1. CuAl4 [I4/mmm]: WC electronic density of states near the Fermi level (within about 0.2 eV) 0.346 states/eV per atom
2. rock-salt SnAs [Fm-3m], at 3 GPa: WC electronic density of states near the Fermi level (within about 0.2 eV) 0.308 states/eV per atom, average Fermi velocity 15.18 10⁵ m/s
3. rock-salt zirconium nitride: DFT-PBEsol electronic density of states near the Fermi level (within about 0.2 eV) 0.326 states/eV per atom, average Fermi velocity 10.38 10⁵ m/s, direction-averaged ω_p 8.926 eV, ρ_0λ averaged over transport directions 6.541 10⁻¹⁶ Ω m²; vs measured: ZrN (Fm-3m): plasma energy 7.35 eV (film, 295 K, Drude-Lorentz fit to published optical spectra)
4. WC-type molybdenum monocarbide, at 15 GPa: DFT-PBEsol electronic density of states near the Fermi level (within about 0.2 eV) 0.201 states/eV per atom, average Fermi velocity 5.945 10⁵ m/s, direction-averaged ω_p 4.451 eV, ħω_p,ab 4.609 eV, ω_p ∥ c 4.119 eV, ρ_0λ averaged over transport directions 15.67 10⁻¹⁶ Ω m²